First-principles data

[r2SCAN] YCd2SbO6 [R3], in the unit cell of YCd2BiO6: wavenumber of the lowest-lying optical phonon at the Brillouin zone centre (negative if imaginary) = 82.96 cm-1
[PBEsol] Bi4As2Se3O [Cm] (remark: without LO-TO splitting): highest Γ-point phonon frequency = 487 cm-1
[MS1] La2W4Si3GeC2 [I4mm]: volume = 16.3 Å³ per atom
[LDA] TiPtPd2 [P4/mmm] (remark: doubtful: the average over energy may be far from the value at the Fermi level itself, and can even change the other way): D(E) averaged from about 0.2 eV below to about 0.2 eV above EF = 0.390 states/eV per atom, average band velocity magnitude at EF = 2.463 10⁵ m/s
[r2SCAN] Sn4MgS5 [R-3m] (remark: without LO-TO splitting): highest Γ-point phonon frequency = 276 cm-1
[HSE06] Ca2HfZrO6 [C2/m]: volume = 12.6 Å³ per atom
[PBEsol] Ga5AlAs4Bi2 [P3m1]: formation energy = -0.13 eV atom⁻¹
[PET-OMAD-S (machine-learned potential)] InAl2P2Sb [P3m1]: isotropic shear modulus μ (Hill approximation) = 27.00 GPa, isotropic Young's modulus in the Voigt–Reuss–Hill (VRH) scheme = 71.05 GPa, C11 = 98.14 GPa, C12 = 48.02 GPa, C13 = 39.13 GPa, C33 = 131.7 GPa
[r²SCAN+SOC] CuZn2Ga [P4/mmm]: volume = 14.2 Å³ per atom
[LDA] Li2CdGeSe2Te2 [Fmm2] (remark: doubtful): harmonic average of the effective mass of holes over crystal directions = 0.717 mₑ
[PET-OMAD-S (machine-learned potential)] LiF [Fm-3m]: volume = 8.0 Å³ per atom [lab value: volume = 8.17 Å³/atom (diffraction)]
[MACE-MPA-0 (machine-learned potential)] K2NaLiZn2O4 [Cm]: K0 = 36 GPa
[r2SCAN] Hg6S5Se [C222] (remark: without LO-TO splitting): highest Γ-point phonon frequency = 266 cm-1
[PBEsol] CdCoOS [P4/nmm]: volume = 14.6 Å³ per atom
[HSEsol] Sc3MgGa2 [P4/mmm]: D(E) averaged from about 0.2 eV below to about 0.2 eV above EF = 0.418 states/eV per atom
[MACE-MPA-0 (machine-learned potential)] Zr3CuZn2 [P4mm] (remark: without LO-TO splitting): highest Γ-point phonon frequency = 166 cm-1